Computed values

formula; symmetry; case; measured; functional; remark; result
BeAlSiO4(OH); P21/c; -; density = 3.1 g/cm³ (euclase, specific gravity); r²SCAN+rVV10; -; "volumetric mass density 3.11 g/cm^3; E_hull (compound itself excluded from the hull) -5 meV/atom; cohesive energy 6.06 eV per atom"
Y3Pd2Ga9; Immm; -; -; r²SCAN; -; formation energy from the elements -0.7 eV per atom
BiTiRuO6; P312; -; -; r²SCAN; -; bulk modulus B 149 GPa
RbSbO₂; C2/c; (131̄) surface plane; -; r²SCAN; -; γ_surf 0.3 J m⁻²
CaScSb; P4/nmm; -; -; r²SCAN; -; bulk modulus B 52 GPa
SrPbTi₂O₆; I4mm; -; -; r²SCAN; -; V/N 12 A^3/atom
Fe2CoAl; Immm; -; -; the RPA on formation and cohesion (on r²SCAN's orbitals); -; cohesive energy in the random-phase approximation 4.15 eV per atom
YMgCu4; F-43m; -; -; MS2; -; magnetic moment 0.0 Bohr magnetons per atom
chalcopyrite copper aluminum disulfide; -; -; bulk modulus = 94 GPa (chalcopyrite); a learned potential, Reuss's bound at 300 K, on a structure that the potential relaxed and DFT didn't; -; Reuss bulk modulus at room temperature from a machine-learning interatomic potential 83.2 GPa
Zn₃CrN₄; Pmn2₁; -; -; r²SCAN+DMFT at 600 K; -; magnetic-ion character at the poorer band edge in DMFT, set to 0 if gapless or if a wide band determines the gap 0.00 %
V₂Mn₃Ga; Cmmm; -; -; r²SCAN; -; magnetic moment 0.7 Bohr magnetons per atom
chromium(III) selenide; P3̄1c; -; Cr2Se3 (R-3): ordered moment = 2.6 μB (for Cr, 6.5 K, quoted from the magnetic structure study of Adachi et al.); r²SCAN; -; "maximum local moment m_max 3.02 Bohr magnetons; magnetization 0.68 T; absolute value of the spin polarization at E_F 99 %; lowest energy among non-FM spin configurations, referenced to FM 14 meV per magnetic atom"
scheelite hafnium germanate; -; -; -; the RPA on formation and cohesion (on r²SCAN's orbitals); -; "cohesive energy in the random-phase approximation 6.20 eV per atom; E_f (RPA) -2.86 eV per atom"
gamma2′-AuCd; -; (111) surface plane; -; r²SCAN; -; WF 4.5 eV
bismuth ruthenate; Fd3̄m; -; -; r²SCAN; -; formation energy from the elements -1.2 eV per atom
ordered Ga₀.₅Al₀.₅Sb; R3m; -; -; HSE06; -; "computed direct band gap 1.05 eV; computed band gap in the presence of spin-orbit coupling 0.82 eV"
AgCd₂AlS₄; I4̄2m; (101) surface plane; -; r²SCAN+rVV10; may be polar; γ_surf 0.8 J m⁻²
LaMoO₃; Pnma; -; -; HSE06; -; "maximum local moment m_max 1.55 Bohr magnetons; magnetization 0.00 T; lowest energy among non-FM spin configurations, referenced to FM -168 meV per magnetic atom"
Sc4Bi3Se; Cmmm; -; -; the RPA on the bulk modulus (on r²SCAN's orbitals); -; random phase approximation (RPA) bulk modulus B 69.2 GPa
GdPdZn; Pnma; -; -; r²SCAN; -; "maximum local moment m_max 7.10 Bohr magnetons; magnetization 0.00 T; absolute value of the spin polarization at E_F 0.00 %; lowest energy among non-FM spin configurations, referenced to FM -5 meV per magnetic atom"
manganese tellurite; Pnma; -; -; HSE06; -; computed energy band gap 4.0 eV
MnFe₂Ga₃; Cmmm; -; -; PBEsol+DMFT at 600 K with a fixed double counting, paramagnetic; -; "computed paramagnetic-phase band gap from dynamical mean-field theory 0.0 eV; largest DMFT instantaneous local moment m_inst along the spin quantisation axis 3.16 Bohr magnetons; long-lived local magnetic moment (DMFT) 2.85 Bohr magnetons"
InSe₃; P1; -; -; r²SCAN+rVV10; -; magnetic moment 0.0 Bohr magnetons per atom
Ca₂CuZn₂P₃; P6₃/mmc; -; -; r²SCAN+rVV10; -; "G 54 GPa; Young's modulus 132 GPa"